[PET-OMAD-S (machine-learned potential)] rhombohedral Pb8Si7C in R3m (remark: without LO-TO splitting): highest zone-center phonon = 456 cm⁻¹
[hybrid DFT (HSE06)] cubic Lu3GaC in Pm-3m (remark: without LO-TO splitting): highest zone-center phonon = 420 cm⁻¹
[PET-OMat-S+D3(BJ) (machine-learned potential)] LuAgS2 in C2 (remark: without LO-TO splitting): highest zone-center phonon = 302 cm⁻¹
[DFT (r2SCAN)] rutile stannic oxide, ε_biax = -3.6% in the (100) plane, all other strains zero (remark: without LO-TO splitting): highest zone-center phonon = 839 cm⁻¹; vs observed: unstrained SnO2 (rutile (cassiterite), P42/mnm): highest zone-centre phonon 773 cm⁻¹ (Raman)
[MACE-MPA-0 (machine-learned potential)] hexagonal Mg4IrRhGe2 in P-6m2 (remark: without LO-TO splitting): highest zone-center phonon = 308 cm⁻¹
[hybrid DFT (HSE06)] Co3Si in P63/mmc, +2.4% uniaxial strain along [0001], other dimensions held (remark: without LO-TO splitting): highest zone-center phonon = 358 cm⁻¹
[DFT (r2SCAN)] orthorhombic Ni5Si in Cmmm (remark: without LO-TO splitting): highest zone-center phonon = 333 cm⁻¹
[SevenNet-0 (machine-learned potential)] monoclinic AuAgIn2 in Pm (remark: without LO-TO splitting): highest zone-center phonon = 123 cm⁻¹
[PET-MAD-S 1.6 (machine-learned potential)] rhombohedral Zn4HgS5 in R3m (remark: without LO-TO splitting): highest zone-center phonon = 335 cm⁻¹
[HISS] cubic Sc2ZnIn in Fm-3m (remark: without LO-TO splitting): highest zone-center phonon = 218 cm⁻¹
[MACE-MPA-0 (machine-learned potential)] trigonal Zr3Nb2WN6 in P3m1 (remark: without LO-TO splitting): highest zone-center phonon = 600 cm⁻¹
[DFT (r2SCAN)] monoclinic Li2YInSeS3 in Pm (remark: without LO-TO splitting): highest zone-center phonon = 307 cm⁻¹
[DFT (r2SCAN)] tetragonal TaFe2Rh in I4/mmm, keeping the CrFe2Rh lattice (remark: doubtful; without LO-TO splitting): highest zone-center phonon = 307 cm⁻¹
[MACE-MPA-0 (machine-learned potential)] tetragonal Y2ZrInO in P4/mmm (remark: without LO-TO splitting): highest zone-center phonon = 359 cm⁻¹
[MACE-MPA-0+D3(BJ) (machine-learned potential)] trigonal MgZn5Se6 in P3m1 (remark: without LO-TO splitting): highest zone-center phonon = 312 cm⁻¹
[DFT (r2SCAN)] orthorhombic InAl3As4 in Amm2 (remark: without LO-TO splitting): highest zone-center phonon = 371 cm⁻¹
[DFT-PBEsol] cubic RbK2P in Fm-3m (remark: without LO-TO splitting): highest zone-center phonon = 136 cm⁻¹
[PET-OMAD-S+D3(BJ) (machine-learned potential)] cubic YPdAs in F-43m (remark: without LO-TO splitting): highest zone-center phonon = 201 cm⁻¹
[PET-MAD-S 1.6 (machine-learned potential)] tetragonal Ir6SiGe in I-42m, +2.25% uniaxial deformation along [001] (remark: without LO-TO splitting): highest zone-center phonon = 355 cm⁻¹
[DFT-PBEsol] beta-bismuth tetratitanate (remark: without LO-TO splitting): highest zone-center phonon = 882 cm⁻¹
[DFT-PBEsol] cubic barium fluoride in Fm-3m, initial structure: C2/m (remark: without LO-TO splitting): highest zone-center phonon = 241 cm⁻¹; vs observed: highest zone-centre phonon 240.9 cm⁻¹ (fluorite, single crystal, 300 K, Raman spectroscopy)
[DFT (r2SCAN)] monoclinic Fr2Ag3Cl5 in C2/m (remark: without LO-TO splitting): highest zone-center phonon = 211 cm⁻¹
[DFT-PBEsol] tetragonal B2NSb in I-42d (remark: without LO-TO splitting): highest zone-center phonon = 805 cm⁻¹
[DFT-PBEsol] monoclinic CdHgZn2S4 in Cm (remark: without LO-TO splitting): highest zone-center phonon = 317 cm⁻¹
[DFT (r2SCAN)] monoclinic MgCd2SeSTe in Cm (remark: without LO-TO splitting): highest zone-center phonon = 332 cm⁻¹
[DFT-PBEsol] trigonal Ga3Al2BAs6 in P3m1 (remark: without LO-TO splitting): highest zone-center phonon = 620 cm⁻¹
[hybrid DFT (HSE06)] CaAuZn2Si in I4mm (remark: without LO-TO splitting): highest zone-center phonon = 334 cm⁻¹
[hybrid DFT (HSE06)] cubic RuZnGaAl in F-43m (remark: without LO-TO splitting): highest zone-center phonon = 274 cm⁻¹
[hybrid DFT (HSE06)] tetragonal Sc2TiZnC in P4/mmm (remark: without LO-TO splitting): highest zone-center phonon = 562 cm⁻¹
[hybrid DFT (HSE06)] Cu3AgCl4 in I-42m, +0.8% biaxial strain in the (001) plane (remark: without LO-TO splitting): highest zone-center phonon = 224 cm⁻¹
[PET-OMat-S (machine-learned potential)] orthorhombic Ga2Al2N3P in Cmm2 (remark: without LO-TO splitting): highest zone-center phonon = 586 cm⁻¹
[PET-OMAD-S (machine-learned potential)] hexagonal HfMoSi in P-62m (remark: without LO-TO splitting): highest zone-center phonon = 412 cm⁻¹